With GFN1-xTB (tight binding), we obtain for orthorhombic PbSi3C4 (space group Pmm2, No. 25) a bulk modulus of 178 GPa.

With DFT (LDA), we obtain for tetragonal europium titanate (space group I4/mcm, No. 140) ((001) in-plane biaxial strain of +2.4%) a magnetic moment of 1.36 Bohr magnetons per atom. In experiments on unstrained EuTiO3 (perovskite, slightly tetragonal at low temperature, I4/mcm), the saturation moment per atom is 1.346 μB (powder, SQUID magnetometry).

Calculations on hexagonal Cd2Bi (space group P6/mmm, No. 191) with MACE-MPA-0 (machine-learned potential) (remark: doubtful: it relaxed to a cell whose proportions differ from the given one's by over 8%) yield a heat of formation of 0.09 eV/atom.

With DFT (PBEsol), we obtain for tetragonal Pt2ZnAg (space group P4/mmm, No. 123) ((001) in-plane biaxial strain of -2%) a strain perpendicular to the (001) plane of 2.859 %.

Calculations on tetragonal Pd3Ag2Cu7 (space group P-4m2, No. 115) with PET-OMat-S (machine-learned potential) yield a bulk modulus of 137 GPa.

With PET-OMAD-S (machine-learned potential), we obtain for monoclinic HfSnSe4 (space group P2/m, No. 10) (remark: doubtful: it includes the strain energy of another functional's geometry) a heat of formation of -0.79 eV/atom.

With DFT (PBEsol), we obtain for orthorhombic tantalum pentoxide (space group Cmmm, No. 65) (P2/m starting geometry) a D_calc of 7.584 g/cm3, an avg. NN distance rNN of 1.936 Å, a unit-cell edge length a of 3.845 Å, a b of 13.02 Å, a c of 3.866 Å and a shortest interatomic distance involving Ta of 1.903 Å. Experimentally, Ta2O5 (β, orthorhombic) has a density of 8.18 g/cm³.

Calculations on trigonal Cu2AuIn2 (space group P3m1, No. 156) with rev-vdW-DF2 (remark: doubtful: it includes the strain energy of another functional's geometry) yield a heat of formation of -0.05 eV/atom.

With WC, we obtain for Sr3HfZrO7 (space group I4mm) a computed minimum vertical band gap of 3.410 eV.

With PBE+D3(BJ), we obtain for hexagonal W3VS8 (space group P-6m2, No. 187) ((0001) in-plane biaxial strain of -1.5%) a magnetic moment of 0.06 Bohr magnetons per atom.

With PET-OMat-S (machine-learned potential), we obtain for HfMoCN (space group Pm) (remark: without LO-TO splitting) a highest phonon wavenumber at q = 0 (without LO–TO splitting) of 748 1/cm.

With PBE+D3(BJ), we obtain for trigonal InGa3Se2S2 (space group P3m1, No. 156) ((0001) in-plane biaxial strain of -0.75%) a strain perpendicular to the (0001) plane of 0.427 %.

With DFT (r2SCAN), we obtain for tetragonal LaNbC2 (space group P4/mmm, No. 123) (constrained to the ScNbC2 lattice) a DOS within ~0.2 eV of EF of 0.250 states/eV per atom and a mean Fermi speed of 5.414 10⁵ m/s.

Calculations on KNaFeF4 (space group Fmm2) with DFT (r2SCAN) yield a magnetic moment of 0.00 Bohr magnetons per atom.

With PET-OMat-S (machine-learned potential), we obtain for HfTiOs2As2 (space group Amm2) (+0.5% biaxial strain in the (100) plane) a cell volume per atom of 16.0 A^3/atom.

With rev-vdW-DF2, we obtain for rhombohedral SnGeBi2Te5 (space group R3m, No. 160) a heat of formation of -0.19 eV/atom.

With DFT (PBE), we obtain for tetragonal lithium indium telluride (space group I4/mcm, No. 140) a computed minimum vertical band gap of 0.603 eV. In experiments on LiInTe2 (tetragonal, I-42d), the band gap is 1.5 eV (direct).

Calculations on hexagonal CoCu (space group P-6m2, No. 187) with MACE-MPA-0 (machine-learned potential) yield a bulk modulus of 162 GPa.

Calculations on Tl2PdCl4 (space group P4/mmm) with hybrid DFT (HSE06) yield a computed minimum vertical band gap of 2.861 eV.

Calculations on a 2D slab of cadmium chloride with DFT (PBEsol) yield an ionization energy of 7.90 eV.

With PET-OMat-S (machine-learned potential), we obtain for orthorhombic MgCdZn2O4 (space group Amm2, No. 38) (remark: without LO-TO splitting) a highest phonon wavenumber at q = 0 (without LO–TO splitting) of 556 1/cm.

With DFT (PBE), we obtain for MoFeAs8 (space group P-31c) a unit-cell edge length a of 6.639 Å and a c of 9.465 Å.

Calculations on trigonal ordered MgS0.625Se0.375 (space group P3m1, No. 156) with DFT (PBEsol) yield a D_calc of 2.575 g/cm3, an avg. NN distance rNN of 2.472 Å, a unit-cell edge length a of 4.073 Å, a c of 26.56 Å and an average nearest-neighbor distance at the 4-coordinate Mg site of 2.494 Å.

With PBE+U, we obtain for Ba2NiSeO6 (space group Fm-3m) a cell volume per atom of 12.9 A^3/atom.